First-principles data

In the lab, unstrained Co6MgP4 (P-6m2) shows a volume of 11.62 Å³/atom (diffraction). Calculations on Co₆MgP₄ [#187] (uniaxially strained by -1% along [0001]) with r2SCAN yield a volume of 11.1 Å³/atom.
With PBEsol, we obtain for Cu₇Ir [#123] (uniaxially strained by +0.75% along [110]) a mean transverse strain of -0.273 %.